Within HSE, K<sub>3</sub>As [No. 225] is found to have a calculated band-gap energy of 1.37 eV.
Within MS2, ordered PbS<sub>0.25</sub>Se<sub>0.75</sub> [No. 25] (input geometry: Pmm2, No. 25) (remark: doubtful: it includes the strain energy of another functional's geometry) is found to have an E<sub>f</sub> of -0.51 eV/atom.
Sr<sub>2</sub>BiTaO<sub>6</sub> [No. 25] (at 6 GPa) was studied in GGA-PBEsol, where its mean atomic volume equals 15.4 Å³ per atom.
Fe<sub>2</sub>CoNi<sub>2</sub> [No. 107] was studied in GGA-PBEsol, where its E<sub>f</sub> equals 0.01 eV/atom.
Within r2SCAN+D3(BJ), Ba<sub>2</sub>AlTaO<sub>6</sub> [No. 225] (R-3 starting geometry) is found to have an E<sub>f</sub> of -3.35 eV/atom.
NbSeS [No. 187] was studied in optB86b-vdW (remark: doubtful: it includes the strain energy of another functional's geometry), where its E<sub>f</sub> equals -1.01 eV/atom.
rock-salt SnAs [No. 225] was studied in r²SCAN, where its E<sub>f</sub> equals -0.06 eV/atom.
Within SevenNet-0+D3(BJ) (machine-learned potential), Ga<sub>3</sub>As<sub>2</sub>Sb [No. 156] (+6.75% shear, axes [11-20] and [1-100]) is found to have a ΔE vs. the undeformed cell of 7.624 meV/atom and a shear stress of 1.465 GPa.
Within optB86b-vdW, a two-dimensional structure of HfMoS<sub>4</sub> (remark: doubtful) is found to have a net magnetic moment μ of 0.00 μB/atom.
Within GGA-PBEsol, NaNO<sub>2</sub> [No. 44] (+0.8% uniaxial strain parallel to [010]) is found to have a longest N–X distance (X = first-shell neighbor) of 1.263 Å and a mean strain normal to the load axis of -0.279 %.
Within GGA-PBE, HfSiO<sub>4</sub> [No. 65] is found to have an arithmetic mean of the Voigt and Reuss shear moduli of 131.6 GPa, a polycrystalline Young's modulus (Hill) of 334.2 GPa, a ν<sub>H</sub> of 0.269, a longitudinal sound velocity v<sub>l</sub> (polycrystalline) of 7.594 km s⁻¹ and an aggregate shear-wave velocity V<sub>S</sub> of 4.266 km s⁻¹. Experimentally, HfSiO4 (I41/amd) has a Young's modulus of 297 GPa (powder, nanoindentation).
KLiMn3S6 [C2] (at 12 GPa) was studied in AM05, where its net magnetic moment μ equals 0.08 μB/atom.